First-principles data

Within HSE06@PBE, GeZrO4 (No. 115) is found to have a calculated E_g of 2.5 eV. stishovite-type beryllium difluoride was studied in HSE06@PBE, where its calculated E_g equals 11.5 eV. Ta2O5 (ditantalum pentoxide) (No. 59) was studied in r2SCAN+rVV10, where its calculated E_g equals 2.8 eV. Measurements on Ta2O5 (phase not stated) find a band gap of 4.0 eV (n-type). Within GGA-PBEsol, cubic germanium(II) telluride (remark: doubtful: the gap is so narrow that the bands may be crossed or inverted) is found to have a calculated E_g of 0.1 eV. In the lab, GeTe (R3m) shows an optical gap of 0.8 eV (crystalline, approximate absorption edge, probably Burstein-shifted above the true gap). Within HSE06@PBE, Ge3Si3N8 (C2) (+1.5% shear strain between [010] and [001]) is found to have a calculated E_g of 4.7 eV. Within HSE03, wurtzite indium monophosphide (No. 186) ((0001) biaxial strain, ε = +2%) is found to have a calculated E_g of 1.2 eV. Experiment gives InP (P63mc) a band gap of 1.42 eV (nanostructure, 300 K, photoluminescence). Within HSE06@PBE, a 2D sheet of HfZrSe4 (in-plane ε_xx = ε_yy = +2%) is found to have a calculated E_g of 1.5 eV. Within DFT-LDA, vacancy-ordered double perovskite Cs2TeCl6 (Fm-3m) (-1.5% uniaxial strain along [110]) is found to have a calculated E_g of 2.2 eV. Measurements on unstrained Cs2TeCl6 (Fm-3m) find an optical gap of 3.15 eV (powder, 300 K, UV-vis absorption). TaCrH (No. 38) was studied in GGA-PBEsol, where its calculated E_g equals 0.0 eV. Within GGA-PBEsol, HfZrN2 (No. 123) (P = 3 GPa) is found to have a calculated E_g of 0.0 eV. Ge2Sb2SeTe4 (No. 8) ((001) biaxial strain, ε = +0.8%) was studied in rev-vdW-DF2 (remark: doubtful: the gap is so narrow that the bands may be crossed or inverted), where its calculated E_g equals 0.1 eV. In the lab, Ge2Sb2SeTe4 (alloy, R-3m) shows a band gap of 0.59 eV (film, FTIR reflectance and ellipsometry). SnGeO4 (No. 109) ((001) biaxial strain, ε = +3%) was studied in PBE0, where its calculated E_g equals 3.4 eV. ScGa2AlO6 (No. 146) ((0001) biaxial strain, ε = -2.25%) was studied in GW (G0W0@PBE), where its calculated E_g equals 6.5 eV. A 2D sheet of BiSb3Se4Te2 (in-plane ε_xx = ε_yy = +0.8%) was studied in HSE06@PBE, where its calculated E_g equals 1.2 eV. YIn2Cu3O6 (C2/m) was studied in r2SCAN+rVV10, where its calculated E_g equals 1.4 eV. GeSiO4 (No. 5) was studied in PBE0, where its calculated E_g equals 6.7 eV. tetragonal PbTiO3 (P4mm) (+1.6% uniaxial strain along [001], other dimensions held) was studied in GGA-PBE, where its calculated E_g equals 2.0 eV. Within PBEsol+U, FeAsI (No. 31) is found to have a calculated E_g of 0.6 eV. Within HSE06 hybrid DFT, HfZr2TiO8 (C222) (-3% biaxial strain in the (001) plane) is found to have a calculated E_g of 4.5 eV. Within GGA-PBEsol, WTi3Si4 (No. 25) (-1.5% uniaxial deformation along [001], cell otherwise fixed) is found to have a calculated E_g of 0.0 eV. GaSb (gallium(III) antimonide) (No. 221) was studied in GGA-PBEsol, where its calculated E_g equals 0.0 eV. In experiments on GaSb (zincblende, F-43m), the band gap is 0.81 eV (4 K). Within HSE06@PBE, InGaAl2N4 (Cm) (+2% biaxial strain in the (001) plane, other dimensions held) is found to have a calculated E_g of 2.7 eV. Within GGA-PBE, spinel mercury thiochromite (+0.5% strain applied along the [001] axis) is found to have a calculated E_g of 0.0 eV. Measurements on unstrained HgCr2S4 (spinel, Fd-3m) find an optical gap of 1.4 eV (298 K). InGaAs2 (P3m1) was studied in HSE06 hybrid DFT, where its calculated E_g equals 0.3 eV. In the lab, Ga0.5In0.5As (alloy, F-43m) shows a band gap of 0.72 eV (polycrystal, 300 K, direct, n = 5e16 to 2.5e18 cm-3, photoconductivity). RhPt2 (P-3m1) (+2.25% biaxial strain in the (0001) plane) was studied in GGA-PBE, where its calculated E_g equals 0.0 eV. B1 burnt lime (P = 8 GPa) was studied in GW (G0W0@LDA), where its calculated E_g equals 6.1 eV. When CaO (Fm-3m) at ambient pressure is measured, the band gap is 7.0 eV. InAlZnO4 (No. 160) was studied in r2SCAN+D3(BJ)-ATM, where its calculated E_g equals 2.4 eV. W2SSe3 (No. 156) (+1% uniaxial deformation along [1-100], cell otherwise fixed) was studied in rev-vdW-DF2, where its calculated E_g equals 0.8 eV. CoAuSi2 (Pmn21) was studied in DFT-LDA, where its calculated E_g equals 0.0 eV. Within PBE0@PBE, SnSrHf2O6 (No. 38) is found to have a calculated E_g of 5.2 eV. CrNb3S6 (No. 182) was studied in r2SCAN meta-GGA, where its calculated E_g equals 0.0 eV. delafossite AgTaN2 (No. 166) ((0001) biaxial strain, ε = +1%) was studied in mBJ, where its calculated E_g equals 1.7 eV.